{"compound": "TaNbP2", "space_group": "Pmm2", "system": "+5.4% shear strain between [001] and [010]", "method": "DFT-LDA", "calculated E_gap [eV]": 0.00}
{"compound": "hcp Cu", "space_group": "P63/mmc", "system": "started as P-3m1", "method": "EAM (force field)", "E − E_hcp [meV/atom]": 0.00}
{"compound": "InGa₅As₅Sb", "space_group": "P3m1", "system": "(0001) in-plane biaxial strain of -1.2%", "method": "r2SCAN meta-GGA", "ε_⊥ (normal to the (0001) plane) [%]": 0.471}
{"compound": "ZrTiGeSi3", "space_group": "C2", "system": "-3% biaxial strain in the (001) plane, other dimensions held", "method": "DFT (PBEsol)", "average DOS within approximately ±0.2 eV of the Fermi level [states/eV per atom]": 0.350}
{"compound": "CrSi2-type WAl₂", "space_group": "P6₂22", "method": "r2SCAN meta-GGA", "remark": "doubtful: the cell is unstable against strain in DFT", "single-crystal elastic constant C11 [GPa]": 305.2, "single-crystal elastic constant C12 [GPa]": 94.15, "single-crystal elastic constant C13 [GPa]": 87.74, "single-crystal elastic constant C33 [GPa]": 401.9, "single-crystal elastic constant C44 [GPa]": -171.2}
{"compound": "ordered In₀.₅Ga₀.₅N", "space_group": "R-3m", "system": "lattice fixed to that of InAlN₂", "method": "DFT (PBE)", "average nearest-neighbor distance [Å]": 2.171, "average distance from the Ga site to its 6 nearest neighbors [Å]": 2.135}
{"compound": "zinc-blende CdS", "space_group": "F-43m", "system": "uniaxially strained by -2% along [001]", "method": "GW (G0W0@PBE)", "calculated E_gap [eV]": 1.88, "lab value": "unstrained CdS (sphalerite, F-43m): band gap = 2.42 eV (298 K)"}
{"compound": "ZnSnPAs", "space_group": "Pmm2", "method": "r2SCAN meta-GGA", "lattice constant a [Å]": 4.073, "b [Å]": 4.080, "c-axis length [Å]": 5.743, "ρ_calc [g/cm³]": 5.045, "average nearest-neighbor distance [Å]": 2.441}
{"compound": "YTi₂Si₂", "space_group": "P-3m1", "method": "DFT (PBEsol)", "density of states at the Fermi energy [states/eV per atom]": 0.764, "spin polarisation in the vicinity of the Fermi level [%]": 12.76, "maximum site-projected spin moment [μ_B]": 0.552}
{"compound": "W₂CSi", "space_group": "R-3m", "method": "revPBE", "average DOS within approximately ±0.2 eV of the Fermi level [states/eV per atom]": 0.661, "average electron speed at the Fermi level [10⁵ m/s]": 4.867}
{"compound": "Zn₃In₂S₆", "space_group": "P3m1", "method": "PBE+D3(BJ)", "lattice constant a [Å]": 3.863, "c-axis length [Å]": 18.14, "ρ_calc [g/cm³]": 4.380, "average nearest-neighbor distance [Å]": 2.374, "lab value": "a = 3.87, c = 18.9 Å (X-ray diffraction); Zn3In2S6 (hexagonal): density = 4.31 g/cm³ (calculated from lattice parameters)"}
{"compound": "NiSc₂O₄", "space_group": "I4/mmm", "method": "DFT (PBEsol)", "total magnetic moment per atom [μB per atom]": 0.08}
{"compound": "PdAg₇", "space_group": "Pmm2", "method": "PW91", "average DOS within approximately ±0.2 eV of the Fermi level [states/eV per atom]": 0.287}
{"compound": "ScAlO₃", "space_group": "R32", "system": "(0001) in-plane biaxial strain of +1%", "method": "PET-OMAD-S+D3(BJ) (machine-learned potential)", "cell volume per atom [Å^3/atom]": 10.0, "lab value": "unstrained ScAlO3 (Pnma): volume = 9.30 Å³/atom (293 K, diffraction)"}
{"compound": "ordered GaTe₀.₂₅Se₀.₅S₀.₂₅", "space_group": "R3m", "method": "PBE+D3(BJ)", "lattice constant a [Å]": 3.814, "c-axis length [Å]": 47.47, "ρ_calc [g/cm³]": 4.968, "average nearest-neighbor distance [Å]": 2.466, "shortest S nearest-neighbour distance [Å]": 2.413, "first-shell S bond distance (max.) [Å]": 2.413}
{"compound": "InGa3TeSe3", "space_group": "P3m1", "system": "+1% uniaxial strain along [11-20]", "method": "PET-OMat-S+D3(BJ) (machine-learned potential)", "remark": "without LO-TO splitting", "highest optical phonon frequency at Γ [cm⁻¹]": 285}
{"compound": "ordered Hf₀.₅Ti₀.₅O₂", "space_group": "Pmc2₁", "system": "(100) in-plane biaxial strain of -1.5%", "method": "DFT (PBEsol)", "cell volume per atom [Å^3/atom]": 17.8}
{"compound": "TaGe", "space_group": "F-43m", "method": "DFT (PBEsol)", "cell volume per atom [Å^3/atom]": 24.3}
{"compound": "GaSb", "space_group": "I-4m2", "system": "uniaxially strained by -0.75% along [110]", "method": "DFT-LDA", "average DOS within approximately ±0.2 eV of the Fermi level [states/eV per atom]": 0.378, "average electron speed at the Fermi level [10⁵ m/s]": 12.27, "ΔE vs. the undeformed cell [meV/atom]": 0.601, "uniaxial stress (+ tensile, − compressive) [GPa]": -0.927}
{"compound": "ordered Hg₀.₅Zn₀.₅Se₀.₅Te₀.₅", "space_group": "R3m", "system": "(0001) in-plane biaxial strain of -1.2%", "method": "PET-OMAD-S+D3(BJ) (machine-learned potential)", "cell volume per atom [Å^3/atom]": 26.9}
{"compound": "cubic SrF2", "space_group": "Fm-3m", "system": "+2% biaxial strain in the (110) plane", "method": "DFT (PBEsol)", "remark": "without LO-TO splitting", "highest optical phonon frequency at Γ [cm⁻¹]": 282, "lab value": "unstrained SrF2 (fluorite, Fm-3m): highest zone-centre phonon = 383 cm⁻¹ (300 K)"}
{"compound": "CoNi₃Si₄", "space_group": "R3", "system": "sheared by +2.25% between the [0001] and [11-20] axes", "method": "DFT (PBE)", "average DOS within approximately ±0.2 eV of the Fermi level [states/eV per atom]": 0.307, "ΔE vs. the undeformed cell [meV/atom]": 1.399, "τ [GPa]": 1.686}
{"compound": "ZrSe₃", "space_group": "P2₁/m", "method": "r²SCAN+D3(BJ)", "shortest Se nearest-neighbour distance [Å]": 2.347, "first-shell Se bond distance (max.) [Å]": 2.883}
{"compound": "Bi₂O₃", "space_group": "P-3m1", "method": "r2SCAN meta-GGA", "lattice constant a [Å]": 3.864, "c-axis length [Å]": 5.941, "ρ_calc [g/cm³]": 10.07, "average nearest-neighbor distance [Å]": 2.373, "lab value": "Bi2O3 (α (bismite), P21/c): density = 9.371 g/cm³ (X-ray)"}